First-principles data

VNO₂F₆ (Cmmm) was studied in HSE06+D3(BJ), where its calculated minimum direct energy gap equals 5.230 eV, its G_Hill equals 9.55 GPa, its polycrystalline Young's modulus (Hill) equals 23.91 GPa and its ν_VRH equals 0.252. Ti₂C (dititanium carbide) (Cmcm) was studied in DFT-HSE06, where its electronic density of states near the Fermi level (within about 0.2 eV) equals 0.304 states/eV per atom. Within DFT-PBEsol, galena (PbS) (Fm-3m) is found to have a calculated energy gap of 0.21 eV. Experimentally, it has a band gap of 0.4 eV (galena). Within rVV10, ottemannite tin sesquisulfide ((001) biaxial strain, ε = -0.5%) is found to have a V/N of 24.4 Å3/atom. As measured, unstrained Sn2S3 (Pnma) has a volume of 23.34 Å³/atom (diffraction).